DFT results

Formula; Symmetry; Case; Theory; Remark; Result; measured
rhombohedral WTe3Se8; #166; at 3 GPa; SCAN+rVV10; -; near-Fermi-level density of states (DOS, window half-width ≈ 0.4 eV) 0.366 states/eV per atom; -
Ba2LuPO6; Fm-3m; -; HISS+SOC; -; calculated minimum direct band gap 7.175 eV; -
monoclinic Sr2CaPbTe4; #10; -; WC; -; calculated band gap 2.0 eV; -
NaCaP; F-43m; -; DFT-r2SCAN; -; formation enthalpy -1.0 eV per atom; -
trigonal ordered ZnS0.5Te0.5; #156; biaxial ε_∥ = +1.2%, (11-20) plane; HISS; -; V/N 24 Å³ per atom; -
MgLa2SiO6; R-3; -; DFT-PBEsol; -; V/N 11 Å³ per atom; -
monoclinic C2H6Zn; #14; at 1 GPa; rVV10; without LO-TO splitting; maximum zone-center phonon frequency (no LO-TO splitting) 3041 cm^-1; -
KLaS2; R-3m; -; DFT-HSE06; -; calculated band gap 3.5 eV; KLaS2 (R-3m): band gap 3.82 eV (doped, band edge in photoluminescence excitation)
Ru2PtAg; Pmmm; -; PET-OMAD-S (machine-learned potential); -; formation enthalpy 0.4 eV per atom; -
MgHfO3; Cmcm; -; r2SCAN+D3(BJ); -; "mean electronic dielectric constant ε_∞ 3.995; polarization-averaged long-wavelength refractive index 1.999"; -
orthorhombic CsMgCuSe2; #67; -; DFT-HSE06; -; V/N 30 Å³ per atom; -
triclinic RbLi2BiBrCl5; #1; -; DFT-PBEsol; doubtful; hole conductivity effective mass (directional harmonic mean) 2.244 m_e; -
laitakarite (Bi4Se2S); -; at 1.5 GPa; r2SCAN+D3(BJ); -; lowest optical-branch frequency at the BZ center (negative for an imaginary mode) 27.09 cm^-1; -
BaCaBeN2; Cmcm; -; DFT-PBEsol; -; V/N 17 Å³ per atom; -
tetragonal tetrapalladium sulfide; #114; -; DFT-PBEsol; -; V/N 14 Å³ per atom; -
triclinic ZnTlAlSeTe3; #1; -; DFT-r2SCAN; -; m_e* 0.34 m_e; -
tetragonal LuSiS; #129; -; optB86b-vdW; -; near-Fermi-level density of states (DOS, window half-width ≈ 0.4 eV) 0.275 states/eV per atom; -
trigonal Hf2ZrSnSe8; #156; -; HISS+SOC; -; calculated minimum direct band gap 1.924 eV; -
monoclinic cadmium metastannate; #11; uniaxial [010] strain of -1.5%; r2SCAN-L; -; calculated minimum direct band gap 0.996 eV; unstrained CdSnO3 (Pnma): band gap 3.0 eV (powder)
cubic manganese disilicide; #225; -; OFR2; -; formation enthalpy -0.1 eV per atom; -
1T-SnSe2; P-3m1; +3.38% shear strain between [11-20] and [0001]; r2SCAN+D3(BJ); without LO-TO splitting; maximum zone-center phonon frequency (no LO-TO splitting) 251 cm^-1; -
Ir4Cd4AlB; C2/m; on the lattice of Ir4In4AlB; DFT-r2SCAN; -; near-Fermi-level density of states (DOS, window half-width ≈ 0.2 eV) 0.330 states/eV per atom; -
monoclinic Sr2ZnO2Br2; #12; fixed Sr2ZnO2I2 cell; AM05; -; calculated minimum direct band gap 3.553 eV; -
Sr2SF2; P-3m1; -; DD-r2SCANH; -; calculated minimum direct band gap 5.881 eV; -